## PbZn3Te4 (P3m1)
r2SCAN+D3(BJ) results
calculated band gap: 1.00 eV

## K2PtSeS (Pmmm), -0.8% biaxial strain in the (001) plane
PBE0@PBE results
calculated band gap: 2.78 eV

## Ti₂Ta₂NbRu₅ (P4/mmm)
PBEsol results
calculated band gap: 0.00 eV

## HfZr₂SiO₈ (Pmmm)
PBE results
calculated band gap: 1.66 eV

## Ag2NiAl (P3m1), at 2.5 GPa
BLYP results
calculated band gap: 0.00 eV

## AgF2H (R-3m)
PBE results
calculated band gap: 1.69 eV

## LaZn₂ (P6/mmm), +0.75% shear strain between [1-100] and [0001]
WC results
calculated band gap: 0.00 eV

## Co2Ti2SiGe (P-6m2), on the lattice of Co2Ni2SiGe
PBEsol results
calculated band gap: 0.00 eV

## HfSSe (P3m1), -3.6% biaxial strain in the (0001) plane
WC results
calculated band gap: 0.00 eV

## TaVO₅ (P2/m)
HSE06 results
calculated band gap: 2.10 eV

## Al₂TaNbO₈ (Pnc2)
HSE06@PBE results
calculated band gap: 4.95 eV

## WMo₃S₈ (P6̄m2)
HSEsol results
calculated band gap: 1.35 eV

## stishovite (SiO2) (P42/mnm)
PBE0@PBE results
calculated band gap: 8.26 eV
observed: optical gap = 8.75 eV (single crystal, 290 K, optical absorption threshold)

## GaN
GW (G₀W₀@PBE) results
calculated band gap: 3.13 eV
observed: band gap = 3.44 eV (wurtzite, 300 K)

## Sn2S3Se (Pmc21), -2% uniaxial strain along [010]
HSE06@PBE results
calculated band gap: 1.43 eV

## TiSnS₄ (Imma), at 4 GPa
LAK results
calculated band gap: 0.47 eV

## Cd6SeTe5 (Cm), on the lattice of Hg6SeTe5
HSEsol results
calculated band gap: 1.29 eV

## In₂PAs (P4̄m2), +1% uniaxial strain along [001]
LDA results
calculated band gap: 0.00 eV

## Cd₂SSe (Pmc2₁)
HSE06@PBE results
calculated band gap: 1.66 eV

## TlLuS2 (R-3m), +2% uniaxial strain along [0001]
PBE results
calculated band gap: 1.16 eV

## SnSi₃ (Fmm2), +3% uniaxial strain along [001]
PBE results
calculated band gap: 0.00 eV

## WTe₂ (R3m)
GW (G₀W₀@PBE) results
calculated band gap: 1.15 eV
observed: WTe2 (1T' monolayer, Pmn21): band gap = 0.06 eV (monolayer, film, doped, ARPES)

## HfTiO₄ (I4̄m2), at 5 GPa
PBE results
calculated band gap: 2.23 eV
observed: HfTiO4 (orthorhombic, Pbcn): optical gap = 3.42 eV (film, annealed, indirect allowed transition, XPS Hf:Ti 0.38:0.62, optical absorption)

## ZrVSe3Te, sheet
HSE06 results
calculated band gap: 0.00 eV